Computed values

r2SCAN+rVV10 predicts that CaZn2Sb2 (space group P-3m1) has a density of 5.48 g/cm³, a formation energy ΔEcp relative to the most competing phases of -40 meV atom⁻¹ and a crystal binding energy relative to isolated atoms of 2.79 eV atom⁻¹. r2SCAN+D4 gives tetragonal Bi2ClLuO4 (space group P4/mmm) a formation enthalpy of -2.3 eV atom⁻¹. r2SCAN predicts that o-MoPRu has a density of 9.36 g/cm³, a formation energy ΔEcp relative to the most competing phases of -40 meV atom⁻¹, a crystal binding energy relative to isolated atoms of 5.67 eV atom⁻¹ and a density of states at the Fermi energy of 0.41 per eV per atom. PBEsol with the coupling to phonons predicts that orthorhombic copper ditelluride (space group Pnnm) has a Sommerfeld constant γ of 5.94 mJ/(mol K²). HSE06+D3 predicts that orthorhombic C2KN2 (space group Immm) has a theoretical minimum vertical gap between the valence and conduction bands of 1.45 eV, a density of 2.17 g/cm³ and a formation energy ΔEcp relative to the most competing phases of 28 meV atom⁻¹. r2SCAN predicts that rhombohedral AlF6Lu (space group R-3) (gap: HSE06, wavelength: 589, thickness: 500) has a theoretical Kane parameter Ep for the transition across the lowest direct bandgap of 1.33 eV. r2SCAN gives tetragonal AsNdOZn (space group P4/nmm) a best-axis power factor S²σ at optimal electron doping at 600 K for a relaxation time of 10 fs of 21.9 μW/(cm K²), a maximum p-type power factor along the best axis at 600 K (τ = 10 fs) of 51.2 μW/(cm K²), an inertial (conductivity) effective mass at 600 K with 10²⁰ electrons/cm³ of 0.35 m0, a conductivity effective mass at a hole concentration of 10²⁰ cm⁻³ and 600 K of 0.62 m0, an n-type Nv*K* at 600 K and a carrier density of 10²⁰ cm⁻³ of 1.6 and a p-type Fermi surface complexity factor Nv*K* at 10²⁰ cm⁻³ and 600 K of 3.4. scattering in proportion to the density of states in r2SCAN with spin-orbit coupling predicts that rhombohedral As2BaSn2 (space group R-3m) (temperature: 600) has an undoped Seebeck coefficient at 600 K (scattering rate proportional to the DOS) of 9 μV K⁻¹. r2SCAN predicts that cubic Ca2O6SiTi (space group Fm-3m) has a mean atomic volume of 10 Å^3/atom. In the lab, it shows a volume of 10.17 Å³/atom (diffraction). r2SCAN predicts that B2 HfOs has a magnetic moment of 0.0 μ_B/atom. the Bethe-Salpeter equation (on r2SCAN's bands) gives CsLiBeCl4 (space group I-4) (gap: G0W0) a BSE binding energy of the lowest singlet exciton of 1.182 eV, a first bright exciton energy above S1 of 0.000 meV, an E(first non-dark singlet) − E(S1) of 0.000 meV, a total oscillator strength f_tot of the first bright exciton of 0.46 per nm³, a lowest bright exciton oscillator strength for optimally polarised light of 0.7 per nm³ and an energy of the lowest singlet exciton relative to the lowest triplet of 180.6 meV. r2SCAN+rVV10 gives tetragonal AgHoTe2 (space group P-42_1m) a density of 7.58 g/cm³ and a formation energy ΔEcp relative to the most competing phases of 0 meV atom⁻¹. In experiments on AgHoTe2 (trigonal, CuScS2 type, P3m1), the density is 7.8 g/cm³ (X-ray). r2SCAN+rVV10 predicts that rhombohedral BrCaPSn (space group R3m) has a magnetic moment of 0.0 μ_B/atom. GW (G0W0@r2SCAN) predicts that monoclinic aluminum orthotantalate (space group P2/c) has a theoretical band gap Eg of 6.0 eV. PBE predicts that CsRhS2 (space group R3m) has a formation enthalpy of -0.7 eV atom⁻¹. r2SCAN gives tetragonal Hf2InTa5 (space group P4/mmm) a magnetic moment of 0.0 μ_B/atom.